First-principles data

CaNiCo2O6 (Cmcm); r2SCAN+rVV10; enthalpy of formation: -1.74 eV atom⁻¹
MoBO3 (R-3c), temperature: 300, mass of: Mo, mass: 69.7; Boltzmann equation in r2SCAN, with Mo's mass set to 69.7 (remark: without scattering by spins); κL along b at room temperature (r2SCAN, phonon BTE, modified mass for one element): 36.65 W m-1 K-1; lattice thermal conductivity along the c axis at room temperature (BTE, r2SCAN, one element's mass modified): 32.99 W m-1 K-1
WMo2Se2S4(11-20) surface (R3m); r2SCAN+rVV10; surface energy σ: 2.01 J m-2
Hg2SnSe4 (P212121); r2SCAN+rVV10; mean atomic volume: 28.5 A^3/atom; vs measured: Hg2SnSe4 (I-4): volume 27.55 Å³/atom (diffraction)
ZnAl5Si (R3m); r2SCAN, from the Fermi surface; average Drude plasma frequency: 9.74 eV
Cr3MoO6 (R3); r2SCAN; bulk elastic modulus: 222 GPa
Bi4MoTeO12 (P21); r2SCAN, at 0 K, by one route; spontaneous polarization Ps: 40.7 μC/cm2
CaHfH4 (I41/amd); r2SCAN; density: 6.07 g/cm³; signed distance to the hull of all other phases (positive above): 36 meV per atom; E_coh: 3.53 eV atom⁻¹; electronic DOS g(EF): 0.24 per eV per atom
Pd6Ga2S9 (F222); a learned potential, on a structure that the potential relaxed and DFT didn't; volume after relaxation with a machine-learning interatomic potential instead of DFT: 19.01 A^3/atom; formation energy from a machine-learning potential on its own relaxed structure without DFT relaxation: -0.528 eV atom⁻¹; MLP-predicted formation energy with respect to competing phases for a structure relaxed by the MLP only, without DFT: 45 meV per atom
CsHgAlSe3 (C2/c); r2SCAN; total magnetic moment per atom: 0.00 μB/atom
Mg2Zr7O16 (P-1), temperature: 300; Boltzmann equation in PET-MAD, on a structure that the potential relaxed and DFT didn't; fractional contribution of the wave-like channel to κph at room temperature from the BTE using a machine-learning potential (MLP): 70.78 %; four-phonon scattering rate normalized to the total rate for heat-carrying phonons at room temperature (BTE with MLP force constants): 8.7 %; cutoff MFP giving half of the total lattice thermal conductivity at room temperature by the BTE with a machine-learned force field: 1.1 nm; phonon thermal conductivity along a at room temperature from the BTE with MLIP force constants: 1.52 W m-1 K-1; lattice thermal conductivity κb at room temperature from BTE calculations with an ML potential: 1.51 W m-1 K-1; κL along c at room temperature (MLIP-BTE): 1.58 W m-1 K-1
praseodymium borate (P-1); HSE06 (remark: 4f moments left out); total magnetic moment per atom: 0.00 μB/atom